CsRb3K2As2 (space group P3m1), +1% uniaxial strain along [0001]; r2SCAN; lattice constant a: 5.891 Å; lattice constant c: 11.16 Å; density: 3.056 g/cm³; mean distance to the nearest neighbour: 3.539 Å; shortest distance from As to its first shell of neighbours: 3.401 Å; longest distance from As to its first shell of neighbours: 3.891 Å
AlGa2P2Sb (space group Cm), +1% biaxial strain in the (100) plane; LDA; calculated smallest direct gap: 0.871 eV
Cd4Zn2Se2Te3S (space group P1); Stillinger-Weber (force field); shear modulus (Hill average): 27.32 GPa; Young's modulus (Hill average): 70.40 GPa; highest zone-centre vibration of the computed cell: 396.6 cm⁻¹; energy of mixing from Cd2ZnSeTe2 and Cd2ZnSeS2 in the Cmc21 structure: 11.49 meV/atom; Poisson's ratio (Hill average): 0.288; longitudinal speed of sound in a polycrystal: 4.037 km/s
stannite-type Cu2CdSnSe4; r2SCAN; volume: 24.6 Å³/atom; vs expt.: volume = 24.26 Å³/atom (diffraction)
Fe6CoNi3 (space group Amm2); LDA; density of states within about 0.4 eV of the Fermi level: 1.345 states/eV per atom; spin polarisation near the Fermi level: 13.37 %; largest spin moment on one atom: 2.238 μB
Cs2CoRhS4 (space group Imm2); AM05; net moment: 0.16 μB/atom
AlAgZn (space group P-6m2), on the lattice of MgAgZn; PBEsol; lowest optical phonon at the zone centre (negative if imaginary): -28.83 cm⁻¹
Mg4Al3GaAs4O4 (space group P1); optPBE-vdW; volume: 17.2 Å³/atom